Simulation summary

* AgK2S4V (Fddd, #70): r2SCANh formation energy per atom -1.14 eV atom⁻¹
* NaO4V2 (C2/c, #15): LAK formation energy per atom -2.56 eV atom⁻¹
* NbAu2 (P6/mmm): BLYP formation energy per atom -0.12 eV atom⁻¹
* Ba2GaSe4 (P21/c, #14): DFT (r2SCAN) formation energy per atom -1.68 eV atom⁻¹
* CuFeSe2 (P-42m, #111): DFT (PBEsol) formation energy per atom -0.24 eV atom⁻¹
* BaCoF4 (Cmc21): revPBE+D3 formation energy per atom -2.76 eV atom⁻¹
* rock-salt MgS (Fm-3m, #225): MS2 formation energy per atom -1.60 eV atom⁻¹; vs experiment: formation enthalpy -348 kJ/mol (niningerite, 298.15 K)
* AlC2Ti3 MAX phase: HSE06+D3 formation energy per atom -0.93 eV atom⁻¹
* B1 ClLi: BEEF-vdW, with its ensemble's spread formation energy per atom -1.96 eV atom⁻¹; vs experiment: formation enthalpy -408.5 kJ/mol (compiled standard enthalpy)
* CdI6Tl4 (P4/mnc, #128): BLYP (remark: it relaxed far from the starting structure) formation energy per atom -0.70 eV atom⁻¹
* CuNb2Se12Tl3 (P21/c, #14): r2SCAN+D4 formation energy per atom -0.55 eV atom⁻¹
* alpha-MnO4S: BLYP formation energy per atom -1.37 eV atom⁻¹; vs experiment: formation enthalpy -1065.2 kJ/mol, or -1.84 eV/atom (orthorhombic)